Calculated properties

Calculations on AlGaO$_3$ (No. 8) with revPBE yield a cell volume per atom of 10.5 Å³/atom.
Calculations on Cd$_4$SrBaAs$_4$ (No. 164) (superlattice with 1/1 periodicity) with r2SCAN yield a cell volume per atom of 26.8 Å³/atom.
With MACE-MPA-0 (machine-learned potential), we obtain for PbSnSTe (No. 6) (superlattice with 3/3 periodicity) a cell volume per atom of 32.4 Å³/atom.
Calculations on PdNi (No. 187) (superlattice with 1/1 periodicity) with PBE yield a cell volume per atom of 13.4 Å³/atom.
With r2SCAN, we obtain for zinc-blende GaP (F-43m) a cell volume per atom of 20.6 Å³/atom. When GaP (F-43m) is measured, the volume is 20.24 Å³/atom (diffraction).
Calculations on HfTi$_2$SiS$_8$ (No. 51) (superlattice with 2/2 periodicity) with PBEsol yield a cell volume per atom of 19.2 Å³/atom.
Calculations on ordered CoS$_{0.5}$Se$_{0.5}$ (No. 187) with r2SCAN yield a cell volume per atom of 13.4 Å³/atom.
With GFN1-xTB (tight binding), we obtain for CuPt-ordered In$_{0.5}$Ga$_{0.5}$P (No. 160) a cell volume per atom of 24.1 Å³/atom.
With PBE, we obtain for ordered AlAs$_{0.5}$P$_{0.5}$ (No. 115) (superlattice with 2/2 periodicity) a cell volume per atom of 22.2 Å³/atom.
Calculations on NbTaCN (No. 25) (superlattice with 4/4 periodicity) with PBE yield a cell volume per atom of 11.2 Å³/atom.
With LDA, we obtain for half-Heusler TiNiGe (F-43m) a cell volume per atom of 14.2 Å³/atom.
Calculations on ZnRu$_2$Ge (No. 123) with r2SCAN yield a cell volume per atom of 13.5 Å³/atom.